[r²SCAN] trigonal ordered Al0.25Ga0.75N [P3m1], -2.25% uniaxial strain along [11-20], other dimensions held (remark: without LO-TO splitting): highest Γ-point phonon frequency = 796 cm^-1
[PBE] cubic perovskite cesium lead trichloride: me* = 0.26 m_0
[PBE] monoclinic AlAsInP [Pm]: avg. NN distance at the P site (4 neighbors) = 2.500 Å
[Stillinger-Weber (force field)] rhombohedral Hg7Se3Te5Zn [R3m]: cell volume per atom = 30.8 Å³/atom
[PBE+D3(BJ)] LiPb [Fdd2]: DOS within ~0.4 eV of EF = 0.319 states/eV per atom
[LDA] NbW2MoSi8 [P2/m], -0.5% biaxial strain in the (010) plane: a-axis length = 6.373 Å, unit cell dimension b = 3.212 Å, lattice constant c = 8.465 Å, volumetric mass density = 8.081 g/cm^3, ⟨dNN⟩ = 2.596 Å, d_min(Mo–first shell) = 2.600 Å
[PBE] cubic hafnia [Fm-3m], at 8 GPa (remark: without LO-TO splitting): highest Γ-point phonon frequency = 598 cm^-1; vs observed: HfO2 (monoclinic, P21/c) at ambient pressure: highest zone-centre phonon 774 cm⁻¹ (highest Raman-active mode, Raman spectroscopy)
[PBEsol] CdCuAl4O8 [F-43m]: net magnetic moment μ = 0.07 μB per atom
[PBEsol] TaNbP2 [Pmm2], -1% biaxial strain in the (001) plane (remark: doubtful): DOS within ~0.2 eV of EF = 0.107 states/eV per atom
[PBE] ilmenite silver bismuthate: cell volume per atom = 15.3 Å³/atom; vs observed: volume 14.81 Å³/atom (diffraction)
[PET-MAD-S 1.6 (machine-learned potential)] tetragonal Al5CoNi4 [P4/mmm], +1% uniaxial strain along [100]: cell volume per atom = 11.7 Å³/atom
[PW91] monoclinic As6Ga5In [Cm] (remark: doubtful: it includes the strain energy of another functional's geometry): formation energy = -0.32 eV/atom
[PBE] orthorhombic Mo2Ta [Fmmm], +1.5% biaxial strain in the (001) plane, other dimensions held: DOS within ~0.2 eV of EF = 0.553 states/eV per atom, E(ε) − E(0) = 11.47 meV atom⁻¹, ⟨σ∥⟩ (tension positive) = 7.360 GPa
[MACE-MPA-0 (machine-learned potential)] orthorhombic MgO4Te [Cmcm]: cell volume per atom = 13.8 Å³/atom
[PBE+D3(BJ)] WMoS3Se [P3m1], +2% biaxial strain in the (0001) plane, other dimensions held: calculated min. direct gap = 1.365 eV
[PBE+D3(BJ)] hexagonal HfSSe [P-6m2]: formation energy = -1.32 eV/atom
[PBE] rhombohedral BiFeO3 [R3c], -1% biaxial strain in the (10-10) plane (remark: not the ground state): net magnetic moment μ = 0.77 μB per atom; vs observed: BiFeO3 (perovskite): saturation moment per atom 0.01 μB (in a saturating field, 5 K, weak ferromagnetism of canted antiferromagnet, epitaxial film, SQUID magnetometry)
[PBEsol] tetragonal HfO6Pb2Zr [P4mm], at 7.5 GPa: a-axis length = 5.723 Å, lattice constant c = 4.143 Å, volumetric mass density = 9.545 g/cm^3, ⟨dNN⟩ = 2.110 Å, avg. NN distance at the Hf site (6 neighbors) = 2.046 Å
[r²SCAN] ordered GaSe0.5S0.5, 2D slab: calculated min. direct gap = 2.781 eV
[PBEsol] B2 CoFe [Pm-3m]: elastic constant C12 = 181.2 GPa, elastic constant C44 = 151.4 GPa, max. atomic spin moment ms = 2.773 μ_B, Poisson's ratio (Voigt–Reuss–Hill average) = 0.293, aggregate compressional wave velocity VP = 6.534 km/s, transverse wave speed cT in a polycrystalline solid = 3.535 km/s; vs observed: ordered moment 2.9 μB (for Fe)
[PBE] Ce2BiAlO6 [P4/mmm] (remark: doubtful: it includes the strain energy of another functional's geometry): formation energy = -2.24 eV/atom
[MACE-MPA-0 (machine-learned potential)] tetragonal Ba3O7Ru2 [I4/mmm] (remark: without LO-TO splitting): highest Γ-point phonon frequency = 507 cm^-1
[GFN1-xTB (tight binding)] Al5P4As [Imm2] (remark: without LO-TO splitting): highest Γ-point phonon frequency = 410 cm^-1
[PBE] orthorhombic ordered Mg0.75Zn0.25O [Imm2], +2% uniaxial strain along [100]: cell volume per atom = 11.5 Å³/atom